Calculated properties

Crystal, Space group, Case, Functional, Remark, Result, lab value
ordered Hf0.5Zr0.5B2, P6/mmm, -, hybrid DFT (HSE06), -, volume 10.0 Å³/atom, -
CaRuFeP2, I-4m2, keeping the SrRuFeP2 lattice, DFT (LDA), -, density of states within about 0.2 eV of the Fermi level 0.489 states/eV per atom, -
InAl2N2P, P3m1, -, DFT (r2SCAN), -, volume 15.2 Å³/atom, -
AlPO4, P2_1, -, DFT (PBEsol), -, volume 15.9 Å³/atom, AlPO4 (P3121): volume 12.89 Å³/atom (diffraction)
Ti3IrNi3Si5, R3m, -, MACE-MPA-0 (machine-learned potential), -, formation energy -0.46 eV/atom, -
GaSeS, P-1, -, HSE06+D3, doubtful, bulk modulus 18 GPa, -
UPt4Sn, F-43m, -, DFT (r2SCAN), -, density of states within about 0.2 eV of the Fermi level 1.121 states/eV per atom; spin polarisation near the Fermi level 81.56 %; largest spin moment on one atom 2.236 μB, -
Zr6Co4Si3Ge3, Amm2, -, SevenNet-0 (machine-learned potential), -, bulk modulus 156 GPa, -
Ti2GeN, R-3m, -, PET-MAD-S 1.6 (machine-learned potential), -, lowest optical phonon at the zone centre (negative if imaginary) 131.1 cm⁻¹, -
SrPtSn, P2_13, keeping the SrPtGe lattice, DFT (r2SCAN), -, mean distance to the nearest neighbour 2.682 Å; mean distance from the Sn site to its 3 nearest neighbours 2.477 Å, -
PbZrO3, R-3, "under uniaxial strain of +1.5% in the [0001] direction, other dimensions fixed", DFT (r2SCAN), -, "hole mass (harmonic mean over directions) 0.807 m_e; energy relative to the unstrained cell -0.051 meV/atom; uniaxial stress, positive in tension 0.217 GPa", -
Mg2Pb3Se4Te, Imm2, -, hybrid DFT (HSE06), -, density 5.236 g/cm³; mean distance to the nearest neighbour 2.791 Å; lattice constant a 4.476 Å; lattice constant b 4.707 Å; lattice constant c 33.53 Å; mean distance from the Pb site to its 4 nearest neighbours 2.980 Å, -
MoRuIrO6, P3m1, -, DFT (r2SCAN), -, volume 9.7 Å³/atom, -
GaBiS, C2/m, -0.5% biaxial strain in the (100) plane, rev-vdW-DF2, -, volume 26.8 Å³/atom, -
Nb3Au2, I4/mmm, -0.5% biaxial strain in the (001) plane, SCAN, -, theoretical band gap 0.00 eV, -
SnMg2S3, P3m1, -, PBE0, -, theoretical smallest direct gap 2.550 eV, -
NiRhAl2, Imm2, -, DFT (r2SCAN), -, density 6.823 g/cm³; mean distance to the nearest neighbour 2.486 Å; lattice constant a 2.859 Å; lattice constant b 7.636 Å; lattice constant c 4.807 Å; mean distance from the Rh site to its 12 nearest neighbours 2.668 Å, -
PbGeBr4, P2/m, -, DFT (LDA), -, theoretical band gap 2.03 eV, -
CaBi2ZrO6, P-6m2, -, hybrid DFT (HSE06), -, theoretical smallest direct gap 1.559 eV, -
Ti5Ir6Cu, Immm, keeping the Ti5Co6Cu lattice, DFT (r2SCAN), -, mean distance to the nearest neighbour 2.506 Å; mean distance from the Ir site to its first shell of neighbours 2.687 Å, -
GeCO4, I-4, -, optB88-vdW, -, mean electron effective mass 0.64 m_e, -
Hf2PtSe6, R-3, -, SCAN, doubtful: it includes the strain energy of another functional's geometry, formation energy -1.08 eV/atom, -
Al5B2P2As5, R3m, under biaxial strain of +3% in the (0001) plane, DFT (r2SCAN), -, "hole mass (harmonic mean over directions) 0.269 m_e; energy relative to the unstrained cell 19.33 meV/atom; mean in-plane stress, positive in tension 5.036 GPa", -
RuI3, P-31m, -, r²SCAN+rVV10, -, lattice constant a 6.806 Å; lattice constant c 6.467 Å; density 6.168 g/cm³; mean distance to the nearest neighbour 2.679 Å, "RuI3 (hexagonal, P63/mcm): density 6 g/cm³ (298 K)"